Task: estimate the r2SCAN result for KRhSe2 in R3m (-1.5% biaxial strain in the (0001) plane).
Answer: energy relative to the unstrained cell 4.423 meV/atom and mean in-plane stress, positive in tension -2.082 GPa

Task: estimate the SevenNet-0 (machine-learned potential) result for Zr3W2AlC2 in P3m1.
Answer: bulk modulus 163 GPa

Q: What does rVV10 give for monoclinic Fe2Pt3Ni intermetallic in C2/m (remark: doubtful: it includes the strain energy of another functional's geometry)?
A: The formation energy is -0.12 eV per atom.

Task: estimate the SCAN result for ZrTa2AlC2 in P63mc.
Answer: density of states within about 0.4 eV of the Fermi level 0.284 states/eV per atom

Q: What does r2SCAN+SOC give for triclinic Ga6N2P2SbAs in P1?
A: The density of states within about 0.4 eV of the Fermi level is 0.042 states/eV per atom.

Q: What does r2SCAN give for tetragonal magnesium zinc telluride (MgZn4Te5) in I-4?
A: The volume is 29.6 Å³ per atom.

Q: What does r2SCAN give for RbMgCl3 in Pm-3m (-1% biaxial strain in the (110) plane)?
A: The computed band gap is 5.22 eV.

Task: estimate the HSE06 result for AlPbO3 in P-31m (+1% uniaxial strain along [11-20]).
Answer: lattice constant a 5.043 Å, lattice constant c 6.664 Å, density 6.344 g/cm³, mean distance to the nearest neighbour 1.931 Å, shortest distance from Pb to its first shell of neighbours 2.067 Å and longest distance from Pb to its first shell of neighbours 2.069 Å

Q: What does AM05 give for hexagonal NiCu intermetallic in P-6m2 (fixed PdCu cell)?
A: The magnetic moment is 0.13 μB per atom.

Task: estimate the TM result for HfAuGa in F-43m (+3% biaxial strain in the (001) plane, other dimensions held).
Answer: computed band gap 0.32 eV

Task: estimate the r2SCAN result for TiAuZn2 in F-43m (on the lattice of TiPdZn2).
Answer: mean distance to the nearest neighbour 2.660 Å and mean distance from the Au site to its 8 nearest neighbours 2.660 Å

Task: estimate the SG4 result for Hf4RhGa in P4/mmm.
Answer: volume 18.7 Å³ per atom

Q: What does r2SCAN give for high-pressure clinoenstatite (magnesium metasilicate) in C2/c (pressure: 2 GPa)?
A: The volume is 9.9 Å³ per atom.
When MgSiO3 (Pbca) at ambient pressure is measured, the volume is 10.43 Å³/atom (diffraction).

Q: What does PET-OMat-S (machine-learned potential) give for monoclinic Cd6S3SeTe2 in C2/m?
A: The volume is 24.0 Å³ per atom.

Task: estimate the PBEsol+U result for rhombohedral potassium samarium selenide (KSmSe2) in R-3m (pressure: 1.5 GPa).
Answer: magnetic moment 1.27 μB per atom

Q: What does HSE12s+SOC give for LaZrCo2Si2 in P-3m1 (-3% biaxial strain in the (0001) plane)?
A: The volume is 17.7 Å³ per atom.